Calculated properties

Within r2SCAN, a (311) slab of columbite-type MgNb₂O₆ is found to have a surface formation energy of 1.1 J/m2.
tetragonal GaSn₂Sb in I-42d, tetragonal was studied in r2SCAN+rVV10, where its calculated density equals 5.59 g/cm3, its E_hull (compound itself excluded from the hull) equals 82 meV atom⁻¹, its cohesive energy equals 3.21 eV per atom and its DOS(EF) equals 0.01 per eV per atom.
A (11-28) slab of hexagonal SrGaGe in P6₃/mmc, hexagonal was studied in r2SCAN+rVV10, where its workfunction equals 3.5 eV.
Within r2SCAN, a (118) slab of tetragonal Sr₂Pd₄As₃ in I-4m2, tetragonal is found to have a workfunction of 3.6 eV.
CaMn2O4 in Pbcn was studied in r2SCAN+U, where its net magnetization equals 0.0 Bohr magnetons per atom.
alpha′-Ga₂S₃ in Cc, monoclinic was studied in r2SCAN, where its shear modulus μ equals 27 GPa and its Young's modulus of elasticity equals 65 GPa.
Within r2SCAN, the (10-1) surface of In2HfS3 in P21/m is found to have a surface formation energy of 0.1 J/m2.
orthorhombic Ca₂Al₄Si₅O₁₈ in Cccm, orthorhombic was studied in HSE06, where its calculated lowest direct bandgap equals 6.52 eV.
tetragonal BiGa₂S₄ in P4/nnc, tetragonal (temperature: 600, bands: hse06, carriers: electrons, doping: 19) was studied in AMSET without the carriers' screening of phonons (r2SCAN's bands fitted to HSE06's, without spin-orbit coupling), where its electron mobility at 600 K (AMSET) equals 1 cm2/V·s, its electron drift mobility along the second-best axis at T = 600 K from AMSET equals 1 cm2/V·s, its polar optical phonon (POP) fraction of intrinsic electron scattering at 600 K equals 92 %, its electron POP scattering rate at 600 K (undoped crystal) equals 478.0 per ps, its μn from AMSET at 600 K and 10¹⁹ electrons/cm³ equals 1 cm2/V·s and its electrical conductivity at an electron concentration of 10¹⁹ cm⁻³ and 600 K (AMSET) equals 1 S/cm.
Within r2SCAN, a (11-1) slab of monoclinic Rb₂TeF₇ in C2/c, monoclinic is found to have a surface formation energy of 0.2 J/m2.
The (110) surface of chalcopyrite ZnSiAs2 in I-42d was studied in r2SCAN, where its VBM depth below vacuum equals 5.4 eV.
tetragonal ordered Ga₀.₇₅Al₀.₂₅P in I-42m, tetragonal was studied in TASK, where its excess of the minimum direct energy gap over Eg (DFT, TASK functional) equals 0.12 eV.
Within r2SCAN, orthorhombic Zr₃WN₆ in Iba2, orthorhombic is found to have an average volume per atom of 13 Å3/atom.
monoclinic K₄ThO₄ in C2/m, monoclinic was studied in r2SCAN, where its κL along a at 300 K (BTE, r2SCAN) equals 2.47 W/(m K), its κ_lat,b (300 K, BTE, r2SCAN) equals 6.02 W/(m K), its r2SCAN BTE lattice thermal conductivity along c at 300 K equals 2.33 W/(m K), its Λ50 at 300 K (phonon BTE, r2SCAN) equals 30.6 nm, its r2SCAN-BTE orientationally averaged lattice thermal conductivity at 300 K in the isotopically pure limit equals 3.75 W/(m K) and its relative weight of four-phonon processes in the scattering of heat-conducting phonons at 300 K (r2SCAN Boltzmann transport) equals 7.4 %.
Experiment gives HfO2 (monoclinic, P21/c) a smallest direct gap of 5.61 eV (powder, 300 K, diffuse reflectance). HfO2 in Pca21 was studied in r2SCAN, where its calculated lowest direct bandgap equals 5.16 eV.
Within PBEsol, orthorhombic BaAg₃Al₅ in Cmcm, orthorhombic is found to have an average volume per atom of 21 Å3/atom.
Cu3Au-type PaIr₃ was studied in Ziman's formula (on r2SCAN's electron-phonon coupling, with PBEsol's spin-orbit correction), where its phonon-limited TCR at 300 K (r2SCAN, including any SOC correction) equals 0.353 % per K.
cubic MgRu₄Si₃ in Im-3m, cubic was studied in r2SCAN, where its attenuation length at a wavelength of 30.4 nm from time-dependent DFT equals 28.1 nm, its attenuation length at a wavelength of 58.4 nm from time-dependent DFT equals 7.0 nm, its TDDFT reflectance at 30.4 nm equals 0.75 %, its TDDFT reflectance at 58.4 nm equals 25.8 % and its absorption length ratio L_abs(30.4 nm)/L_abs(58.4 nm) equals 4.0.
Within r2SCAN, a (01-11) slab of trigonal Zr₄N in P-3m1, trigonal is found to have a surface formation energy of 1.8 J/m2.
rhombohedral RbBS₂ in R-3c, rhombohedral was studied in r2SCAN, where its bulk modulus B0 equals 16 GPa.
monoclinic Ti₂V₃C₄ in C2/m, monoclinic was studied in anisotropic Eliashberg theory in r2SCAN, where its anisotropic Eliashberg Tc (r2SCAN) equals 0.3 K.
Within r2SCAN+rVV10, cubic BaBi₃ in Pm-3m, cubic is found to have a calculated density of 9.52 g/cm3, an E_hull (compound itself excluded from the hull) of 47 meV atom⁻¹, a cohesive energy of 3.03 eV per atom and a DOS(EF) of 0.51 per eV per atom.
tetragonal ordered Mg₀.₇₅Zn₀.₂₅Te in I-42m, tetragonal was studied in Boltzmann equation in r2SCAN, where its fraction of the phonon thermal conductivity carried by interband tunneling at 300 K (r2SCAN BTE) equals 0.76 %, its κL anisotropy (max/min) at 300 K from the r²SCAN phonon BTE equals 1.05, its smallest principal value of the lattice thermal conductivity tensor at 300 K calculated with the r²SCAN functional equals 11.84 W/(m K), its mean fractional phonon linewidth at T = 300 K from r²SCAN Boltzmann transport calculations equals 0.96 % and its average lattice thermal conductivity at 300 K from the Boltzmann transport equation with r2SCAN equals 12.25 W/(m K).
Within Slack's formula on r2SCAN's elastic constants, wolframite InTaO4 in P2/c is found to have a lattice thermal conductivity at 300 K from the Slack model of 6.1 W/(m K).